chalcopyrite silver indium selenide in I-42d was studied in GGA-PBE, where its V/N equals 29.0 A^3/atom. As measured, it has a volume of 27.27 Å³/atom (diffraction).
Within rigid-ion Morse (force field), zinc metasilicate in Cm (biaxially strained by -2% in the (001) plane) is found to have a V/N of 9.7 A^3/atom. Experimentally, unstrained ZnSiO3 (C2/c) has a volume of 11.05 Å³/atom (diffraction).
IrPtCo<sub>2</sub>Cu<sub>2</sub> in P3m1 (+1% strain applied along the [0001] axis) was studied in SevenNet-l3i5 (machine-learned potential), where its V/N equals 12.8 A^3/atom.
Cs<sub>2</sub>PdC<sub>2</sub> in P-3m1 (pressure: 0.5 GPa) was studied in PET-OMat-S (machine-learned potential), where its V/N equals 29.8 A^3/atom. Experimentally, Cs2PdC2 (P-3m1) at ambient pressure has a volume of 29.02 Å³/atom (diffraction).
ordered Na<sub>0.5</sub>Li<sub>0.5</sub>NbO<sub>3</sub> in R3 (biaxially strained by +1.6% in the (0001) plane) was studied in GGA-PBE, where its V/N equals 12.7 A^3/atom.
MgZnSiO<sub>4</sub> in Imma (biaxially strained by +1.6% in the (001) plane) was studied in GGA-PBEsol, where its V/N equals 10.0 A^3/atom.
Within GGA-PBE, CsCl-type TiRu (pressure: 1.5 GPa) is found to have a V/N of 14.6 A^3/atom. Measurements on TiRu (Pm-3m) at ambient pressure find a volume of 14.47 Å³/atom (diffraction).
Zr<sub>3</sub>Al<sub>3</sub>C<sub>5</sub> in P6<sub>3</sub>/mmc (-0.5% strain applied along the [1-100] axis) was studied in PET-OMat-S (machine-learned potential), where its V/N equals 12.3 A^3/atom.